DFT results

## AlCo₄Ni₃ (P4/mmm)
r²SCAN results
calculated energy band gap: 0.00 eV

## SnSe (tin(II) selenide) (Pm3̄m), in the PbSe lattice
r²SCAN results
calculated energy band gap: 0.00 eV
measured: unstrained SnSe (orthorhombic distorted rocksalt): band gap = 0.9 eV

## In₂TeSe (P6̄m2)
HSE06+D3 results
unit-cell edge length a: 4.178 angstrom
c: 17.53 angstrom
volumetric mass density: 5.465 g cm⁻³
mean nearest-neighbour (NN) spacing: 2.736 angstrom

## TiSiC₂ (R3m)
OFR2 results
density of states within about 0.2 eV of the Fermi energy: 0.379 states/eV per atom

## Ba2CdO3 (Pnma)
BLYP results
conduction-band effective mass: 0.36 mₑ

## Co₂Ir₂Ru₃ (R3̄m)
LDA results
magnetization M: 0.38 μ_B/atom

## Ir₈Fe (I4/mmm), (001) biaxial strain, ε = +3%
SevenNet-0 (machine-learned potential) results
cell volume per atom: 14.3 A^3/atom

## VAlO3 (P63/mmc), spins up-up-down-down
LDA results
max. atomic spin moment m_s: 1.814 Bohr magnetons
energy relative to the ferromagnetically initialized solution: -0.347 meV per V atom

## wurtzite cadmium telluride (P6₃mc), (101̄0) biaxial strain, ε = +0.8%
bond-order (force field) results
cell volume per atom: 34.4 A^3/atom
measured: unstrained CdTe (F-43m): volume = 34.01 Å³/atom (diffraction)

## TaV2 (Fd-3m), on the lattice of TaMo2
r²SCAN results
density of states within about 0.2 eV of the Fermi energy: 1.976 states/eV per atom

## Mg₂GeTe₄ (I4̄2m)
revTPSS results
directionally averaged hole effective mass (harmonic mean): 0.603 mₑ

## MnW₂Te₄Se₂ (P3m1)
HSE results
remark: not the ground state; doubtful: it includes the strain energy of another functional's geometry
ΔH_f: -0.21 eV atom⁻¹

## AlOsO₄ (P2₁/c)
BEEF-vdW results
magnetization M: 0.13 μ_B/atom

## Ti₂HfN (Cmmm)
BLYP results
ΔH_f: -1.10 eV atom⁻¹

## Ba₃Ge₂Si₂ (Immm), under 6 GPa
rVV10 results
density of states within about 0.2 eV of the Fermi energy: 0.534 states/eV per atom

## Ca₄H₆BrCl (C2/m), uniaxial strain ∥ [010]: -3%
r²SCAN results
calculated energy band gap: 2.09 eV

## TaNb5C3S6 (Cm)
HSE06+D3(BJ) results
calculated energy band gap: 0.00 eV

## Ni₅Zn (R32)
GGA-PBEsol results
magnetization M: 0.33 μ_B/atom

## InAl5P2As4 (P3m1), -1.5% biaxial strain in the (0001) plane, other dimensions held
GGA-PBEsol results
calculated energy band gap: 0.44 eV

## PbSrSc4O8 (P-31m)
HSE results
ΔH_f: -3.00 eV atom⁻¹

## BaSrTi₂O₆ (BST50) (Cm)
r²SCAN results
cell volume per atom: 12.5 A^3/atom

## HfTi3O8 (Cm), -1% biaxial strain in the (001) plane
r²SCAN results
cell volume per atom: 11.9 A^3/atom

## AgV₇ (I4/mmm)
MACE-MPA-0 (machine-learned potential) results
B_0: 142 GPa

## SnNiAuAg (P3m1)
HSEsol results
remark: without LO-TO splitting
highest-frequency Γ mode without LO–TO splitting: 252 cm⁻¹